Computed values

According to BEEF-vdW, AlGaIn2As4 (space group P-4m2, tetragonal) has a lowest optical phonon at the zone centre (negative if imaginary) of 46.65 cm⁻¹.

According to DFT (r2SCAN), Pd2W (space group Immm, orthorhombic) ((001)-plane biaxial strain: +2%) has a lowest optical phonon at the zone centre (negative if imaginary) of 103.3 cm⁻¹.

According to DFT (PBEsol), BC8 Si (remark: metallic, and in good metals electrons carry most of the heat; the lattice part leaves out scattering by electrons, so may be too high) has a lowest optical phonon at the zone centre (negative if imaginary) of 148.6 cm⁻¹, a mean lattice thermal conductivity at 300 K of 13.13 W/(m K) and a mean lattice thermal conductivity at 300 K with a single isotope of each element of 13.32 W/(m K). As measured, Si (Ia-3) has a thermal conductivity of 20 W/(m K) (polycrystal, 300 K, measured total).

At the hybrid DFT (HSE06) level, CsMgBiBr6 (space group P312) shows a lowest optical phonon at the zone centre (negative if imaginary) of 27.48 cm⁻¹.

At the DFT (PBEsol) level, AlAgO2 (space group P6_3/mmc, hexagonal) ((11-20)-plane biaxial strain: -0.75%) shows a lowest optical phonon at the zone centre (negative if imaginary) of 46.65 cm⁻¹, a mean electronic relative permittivity of 6.013 and a long-wavelength refractive index (mean over directions) of 2.452.

According to DFT (r2SCAN), Sr5TeSe4 (space group I4/mmm, tetragonal) (pressurized to 1 GPa) has a lowest optical phonon at the zone centre (negative if imaginary) of 39.02 cm⁻¹.

At the PET-OMat-S (machine-learned potential) level, Pt2Zr (space group I4/mmm, tetragonal) shows a lowest optical phonon at the zone centre (negative if imaginary) of 81.58 cm⁻¹.

According to rev-vdW-DF2, MgI2 (space group R-3m, rhombohedral) has a lowest optical phonon at the zone centre (negative if imaginary) of 63.11 cm⁻¹, a mean lattice thermal conductivity at 300 K of 2.612 W/(m K), a lattice thermal conductivity across the c axis at 300 K of 3.598 W/(m K) and a mean lattice thermal conductivity at 300 K with a single isotope of each element of 2.615 W/(m K).